Simulation summary

Formula & Space group & Case & Functional & Remark & V/N [Å^3/atom] & measured \\
\hline
AgTi$_{2}$ZrN & #123 & under uniaxial strain of +1% in the [110] direction & r2SCAN+D3(BJ)+SOC & - & 15 & - \\
CaC2-type BaO$_{2}$ & - & (110) in-plane biaxial strain of -4.5% & DFT (PBEsol) & - & 15 & unstrained BaO2 (I4/mmm): volume 16.52 Å³/atom (diffraction) \\
InBiSe$_{2}$Te & Cm & - & HSE06+D3(BJ) & - & 27 & - \\
Cd3ZnS2Se2 & R3m & - & Stillinger-Weber (force field) & - & 25 & - \\
OsAsSe & P2$_{1}$/c & - & DFT (PBEsol) & - & 18 & - \\
ZrWSe$_{2}$Te$_{2}$ & P2/m & - & vdW-DF3-opt2 & - & 25 & - \\
BaGe$_{2}$O$_{3}$ & Imma & - & HSE06 hybrid DFT & - & 19 & - \\
CoCrF6 & R-3 & - & r2SCAN meta-GGA & not the ground state & 12 & - \\
W$_{2}$IrCuAl$_{2}$ & F222 & - & DFT (PBEsol) & - & 15 & - \\
CuAu-ordered CuAlSe$_{2}$ & - & - & PBEsol+D3 & - & 21 & CuAlSe2 (I-42d): volume 21.54 Å³/atom (diffraction) \\
SiC & P3m1 & (11$\bar{2}$0) in-plane biaxial strain of +1.5% & PET-OMAD-S (machine-learned potential) & - & 11 & unstrained SiC (R3m): volume 10.33 Å³/atom (diffraction) \\
Ba6CoNi2Ge3 & Cm & - & HSE06 hybrid DFT & doubtful & 38 & - \\
Zr$_{2}$Ir & I4/mmm & - & HSE06 hybrid DFT & - & 19 & - \\
NaAgO$_{2}$ & C2/c & - & HSEsol+SOC & - & 15 & - \\
AuCuIn$_{4}$ & P4/mmm & (110) in-plane biaxial strain of -0.5% & PET-MAD-S 1.6 (machine-learned potential) & - & 22 & - \\
Ni$_{2}$AgGe & P4/mmm & - & HSE06 hybrid DFT & doubtful: it relaxed to a cell whose proportions differ from the given one's by over 8% & 13 & - \\
ScSBr & C2/m & - & rVV10 & - & 28 & - \\
BaCdCu & P-6m2 & - & vdW-DF2 & - & 33 & - \\
Co$_{2}$CdGe$_{2}$ & C2/m & - & DFT (PBEsol) & - & 15 & - \\
Hf$_{3}$NbC$_{4}$ & P4/mmm & - & PET-MAD-S 1.6 (machine-learned potential) & - & 12 & - \\
Zr$_{4}$CdGa & I422 & under uniaxial strain of +2% in the [110] direction & r2SCAN meta-GGA & - & 22 & - \\
NaAgHgSiSeTe$_{3}$ & P1 & - & DFT-LDA & - & 28 & - \\
InGaAlSb3 & Cm & - & SOGGA & - & 30 & - \\
AgSbS & C2/m & at a pressure of 3 GPa & PET-MAD-S 1.6+D3(BJ) (machine-learned potential) & - & 22 & - \\
MgHfZrAg & P4mm & - & DFT (PBEsol) & - & 20 & - \\
MoNi3 & Pm-3n & - & r2SCAN+rVV10 & - & 12 & MoNi3 (Pmmn): volume 11.90 Å³/atom (diffraction) \\
InSbSeTe$_{2}$ & C2/m & - & r2SCAN+D4 & - & 31 & - \\
SrTe & P6$_{3}$/mmc & under uniaxial strain of -1.2% in the [11$\bar{2}$0] direction & PET-MAD-S 1.6 (machine-learned potential) & - & 38 & - \\
CrIr$_{5}$ & Cmmm & - & SOGGA & - & 14 & - \\
La2ZnAl3 & R-3m & - & PET-MAD-S 1.6 (machine-learned potential) & - & 22 & - \\
Pb4SeTe3 & P4/mmm & +3% biaxial strain in the (110) plane & r2SCAN meta-GGA & - & 36 & - \\
Zn3SSeTe & Imm2 & - & PET-OMat-S (machine-learned potential) & - & 24 & - \\